DFT results

formula	space group	system	theory	remark	result	measured
Mg4CdZnAs4	Pm	-	GLLB-SC	-	electron band mass 0.08 m₀	-
wurtzite zinc telluride	P63mc, hexagonal	-	PBE+D3(BJ)	-	theoretical smallest valence-to-conduction band gap at the same k-point 1.247 eV	ZnTe (P63mc): band gap 2.3 eV (nanostructure, micro-photoluminescence of single nanowires at room temperature)
NaLaHfZrO6	F-43m	-	r²SCAN	-	atomic volume 13.8 Å3/atom	-
GaB3N4	Imm2	at 3 GPa	r²SCAN+rVV10	-	lattice parameter a 2.638 Å; lattice parameter c 4.733 Å; density ρ 3.388 g/cm3; mean nearest-neighbour distance 1.498 Å; avg. NN distance at the Ga site (3 neighbors) 1.701 Å	-
Ga2AlAs3	R3	-	HSE06@PBE	-	theoretical smallest valence-to-conduction band gap at the same k-point 1.165 eV	-
zinc-blende SiGe	F-43m	-	r²SCAN	-	energy relative to the P3m1 phase -9.75 meV per atom	-
Pb2GeGa5	P3m1	on the lattice of Sn2GeGa5	r²SCAN	doubtful	DOS near E_F (about ±0.2 eV) 0.352 states/eV per atom	-
ZrSnS2Se2	Pm, monoclinic	+1.2% biaxial strain in the (100) plane	HSE06	doubtful: the gap is so narrow that the bands may be crossed or inverted	theoretical smallest valence-to-conduction band gap at the same k-point 0.993 eV	-
LuAP	R-3, rhombohedral	-	WC	doubtful: it includes the strain energy of another functional's geometry	heat of formation -3.32 eV/atom	-
NbVTi2Si4	Pmmm, orthorhombic	-	PET-MAD-S 1.6 (machine-learned potential)	-	atomic volume 14.3 Å3/atom	-
Ta2SiGe	Pmm2, orthorhombic	+1.5% uniaxial strain along [010]	PET-OMAD-S (machine-learned potential)	-	frequency of the lowest Γ-point optical mode (negative values denote imaginary frequencies) 117.6 cm^-1	-
TaNb3N4	R-3m, rhombohedral	-	r²SCAN	-	atomic volume 10.7 Å3/atom	-
chromia	R-3c, rhombohedral	-2.25% uniaxial strain along [0001], other dimensions held	PBEsol	-	total magnetic moment per atom 0.00 Bohr magnetons per atom	-
BaCaTi2O6	Imm2, orthorhombic	-2% biaxial strain in the (001) plane	rigid-ion Morse (force field)	doubtful	atomic volume 11.8 Å3/atom	-
BaC2	P6/mmm	-	PBE	-	Fermi-surface average of v_F 8.079 10⁵ m/s	-
CdZnSn2O6	R3, rhombohedral	-	SevenNet-0 (machine-learned potential)	-	atomic volume 12.7 Å3/atom	-
HgSnBr6	-	sheet	PBE+D3(BJ)	doubtful	harmonic mean of the directional hole effective masses 1.585 m₀	-
CoCuInAl	P4mm, tetragonal	-	LDA	-	theoretical energy gap 0.00 eV	-
zinc-blende aluminum nitride	-	-	GW (G₀W₀@PBE)	-	theoretical smallest valence-to-conduction band gap at the same k-point 5.597 eV	AlN (F-43m): smallest direct gap 5.93 eV (film, spectroscopic ellipsometry)
Fe4GaS8	F-43m	-	r²SCAN	not the ground state; doubtful: it includes the strain energy of another functional's geometry	heat of formation -0.47 eV/atom	-
ZrO2	P42/nmc	-1.5% biaxial strain in the (110) plane	PBE	-	frequency of the lowest Γ-point optical mode (negative values denote imaginary frequencies) 97.68 cm^-1; mean high-frequency relative permittivity 5.523; static refractive index n(0) averaged over directions 2.350	ZrO2 (tetragonal, P42/nmc): refractive index 2.05 (film, visible region, approximate); unstrained ZrO2 (tetragonal, P42/nmc): electronic permittivity 4.9 (orientation average)
cubic perovskite potassium nickel trifluoride	Pm-3m, cubic	+1.5% biaxial strain in the (001) plane, other dimensions held	PBE	not the ground state	largest single-site spin moment (m_max) 1.681 Bohr magnetons; E(ε) − E(0) 3.125 meV per atom; average in-plane normal stress (+ tensile, − compressive) 2.458 GPa	unstrained KNiF3 (perovskite, Pm-3m): ordered moment 2.2 μB (for Ni)
rutile titanium dioxide	-	-3% biaxial strain in the (110) plane	GFN1-xTB (tight binding)	-	atomic volume 8.9 Å3/atom	unstrained TiO2 (P42/mnm): volume 10.40 Å³/atom (diffraction)
InScZnO4	R3m, rhombohedral	+2% uniaxial strain along [11-20]	LDA	-	avg. transverse strain ε_T -0.761 %	-
W3VSi8	C2/m, monoclinic	-	PBEsol	-	density ρ 8.655 g/cm3; mean nearest-neighbour distance 2.576 Å; lattice parameter a 9.013 Å; lattice constant b 9.009 Å; lattice parameter c 4.512 Å; lattice parameter β (conventional cell) 120.0 degrees	-
In3Au2CuSn6	P-3m1, trigonal	-	PBE	-	heat of formation -0.04 eV/atom	-
CoZnO2	Cm, monoclinic	-3% biaxial strain in the (001) plane	rigid-ion Morse (force field)	-	E(ε) − E(0) 11.20 meV per atom; average in-plane normal stress (+ tensile, − compressive) -5.198 GPa	-
Pb3Zr2TiO9	Amm2, orthorhombic	-3% biaxial strain in the (100) plane	MACE-MPA-0 (machine-learned potential)	-	E(ε) − E(0) 16.20 meV per atom; average in-plane normal stress (+ tensile, − compressive) -6.604 GPa	-
molybdenum ditelluride	-	two-dimensional crystal	revPBE	-	average in-plane Young's modulus of the sheet 77.16 N/m	-
HfZrO4	Pban	+1% biaxial strain in the (100) plane	PET-OMAD-S (machine-learned potential)	-	atomic volume 11.2 Å3/atom	-
ZnO	P42/mnm	+2% uniaxial strain along [001]	RPBE	-	atomic volume 13.5 Å3/atom	unstrained ZnO (P63mc): volume 11.90 Å³/atom (293 K, diffraction)
MgZnZr4O10	Amm2, orthorhombic	-	HSE03	-	theoretical energy gap 5.66 eV	-